Simulation summary

AlNbO4 in I-4m2; DFT (r2SCAN) (remark: doubtful); electron effective mass 0.58 m0
GaAlSb2 in P3m1; DFT (r2SCAN); calculated Eg (direct) 0.769 eV
Sn6TeS2Se3 in Cm; PET-OMAD-S (machine-learned potential) (remark: without LO-TO splitting); highest Γ-point phonon frequency 194 cm-1
InAlO3 in R3m, +1.6% uniaxial strain parallel to [0001]; DFT-PBE; calculated Eg (direct) 2.242 eV
YGaAlN3 in Cc; PW91 (remark: doubtful: it includes the strain energy of another functional's geometry); energy relative to the Cm ordering with 57% unlike pairs -2.683 meV atom⁻¹
ZnGeN2 in P3m1; PET-OMat-S (machine-learned potential); mean atomic volume 12.0 Å³/atom [experiment: ZnGeN2 (Pna21): volume = 11.40 Å³/atom (diffraction)]
Zr2S3Se in P3m1; rev-vdW-DF2; lattice parameter along the a axis 3.681 angstrom; cell parameter along the c axis 11.79 angstrom; density 4.291 g cm⁻³; mean NN distance 2.587 angstrom
ZrTiS4 in P-3m1, +1% (0001) biaxial strain; PBE+D3(BJ); elastic strain energy 1.565 meV atom⁻¹; mean biaxial stress (tension positive) 1.611 GPa